DFT results

With GGA-PBEsol, we obtain for Mg3CdZn2O6 in Cm (+1.5% uniaxial strain along [010]) an energy difference ΔE with respect to the unstrained lattice of 0.932 meV atom⁻¹ and a uniaxial stress (+ tensile, − compressive) of 1.579 GPa.

With GGA-PBE, we obtain for Si11Sn in P-4m2 (ε_biax = +3% in the (001) plane) (remark: doubtful: so small a gap may close between the k-points) a calculated band gap of 0.03 eV.

Calculations on RbZnCO3F in P-6m2 with DFT-LDA yield a lowest ω_opt(Γ) (< 0 if imaginary) of -391.9 1/cm.

Calculations on Al5As6Ga in Pmm2 with SevenNet-0 (machine-learned potential) yield an E_form of -0.48 eV atom⁻¹.

With non-SCC DFTB (tight binding), we obtain for cubic diamond (C) (uniaxial strain ε = -1% along [001]) an energy difference ΔE with respect to the unstrained lattice of 1.910 meV atom⁻¹ and a uniaxial stress (+ tensile, − compressive) of -10.78 GPa.

With GGA-PBEsol, we obtain for Mo2Ni in P-3m1 (at the lattice parameters of Ru2Ni) a nearest-neighbor distance averaged over all atoms of 2.503 Å and a mean distance d_avg of the 12 nearest atoms from the Mo site of 2.634 Å.

Calculations on ordered Sc0.4In0.2Al0.4N in Immm (uniaxial strain ε = -1.5% along [100]) with GGA-PBEsol yield a conduction-band effective mass of 0.65 m_e.

Calculations on Nd4O8PbSr in Amm2 (+3% biaxial strain in (010), no Poisson relaxation) with GGA-PBE (remark: doubtful: the reference from which the result counts may be unsound) yield an energy difference ΔE with respect to the unstrained lattice of -1.106 meV atom⁻¹.

With PW91, we obtain for IrNbRu2 in Fm-3m an atomic volume of 15.2 A^3/atom.

With GGA-PBE, we obtain for CuNiPdSn in F-43m an atomic volume of 14.9 A^3/atom.

With PBE+D3(BJ), we obtain for Ca2O in R-3m an atomic volume of 21.0 A^3/atom.

Calculations on ordered Si0.5Ge0.5 in P3m1 (+1.6% biaxial strain in (0001), no Poisson relaxation) with PBEsol0 yield a calculated minimum direct energy gap of 1.442 eV.

Calculations on AsBaFe2P in I4mm with GGA-PBE yield an atomic volume of 18.9 A^3/atom.

Calculations on theta-Al2O3 (ε_biax = -1% in the (001) plane) with revPBE+D3(BJ) yield a conduction-band effective mass of 0.40 m_e.

Calculations on ordered Sn1.5Ge0.5SiN4 in Pm (ε_biax = +1.5% in the (010) plane) with GGA-PBEsol yield a calculated band gap of 0.93 eV.

Calculations on Ta2CN in Pmmm (P4/mmm order) with PET-OMAD-S (machine-learned potential) yield a ΔE vs. Pmmm order of 11.26 meV atom⁻¹.

Calculations on Ag2Cu3Pt in Cm (sheared by +3% between the [001] and [010] axes) with GGA-PBEsol yield a nearest-neighbor distance averaged over all atoms of 2.594 Å, a d_min(Cu–first shell) of 2.573 Å and a distance from copper to the furthest atom in its first coordination sphere of 2.822 Å.

With SCAN, we obtain for GeOS4V3 in P-6m2 (remark: doubtful: it includes the strain energy of another functional's geometry) an E_form of -0.83 eV atom⁻¹.

Calculations on BLiO4Si in I-4 with GGA-PBE yield a conduction-band effective mass of 0.57 m_e.

Calculations on La3NbO7 in Cmcm with GGA-PBE (remark: doubtful) yield a conduction-band effective mass of 1.41 m_e.

Calculations on wurtzite MgO in P63mc with MACE-MPA-0 (machine-learned potential) yield a relative energy (rocksalt phase = 0) of 71.81 meV atom⁻¹.

Calculations on L12 PdCu3 in Pm-3m with LDA (VWN) yield an electronic density of states near the Fermi level (within about 0.2 eV) of 0.378 states/eV per atom and an average electron speed at the Fermi level of 6.232 10⁵ m/s.

Calculations on C2HfSi in P6_3mc (ε_biax = -0.8% in the (0001) plane) with optB88-vdW yield a hole conductivity effective mass (directional harmonic mean) of 0.340 m_e.

With GGA-PBE, we obtain for ceria (CeO2) in Fm-3m a ν_H of 0.330, a polycrystalline longitudinal sound velocity of 6.111 km/s, a polycrystalline transverse sound velocity of 3.079 km/s and an elastic Debye temperature θ_D of 429.6 K. When CeO2 (Fm-3m) is measured, the Poisson's ratio is 0.3 (fluorite, 298 K), the longitudinal speed of sound is 6.357 km/s (cubic fluorite, ceramic, ultrasonic time of flight in Paris-Edinburgh press), the transverse speed of sound is 3.39 km/s (cubic fluorite, ceramic, ultrasonic time of flight in Paris-Edinburgh press) and the Debye temperature is 455 K (polycrystal, calorimetric, T^3 term of the heat capacity below 10 K).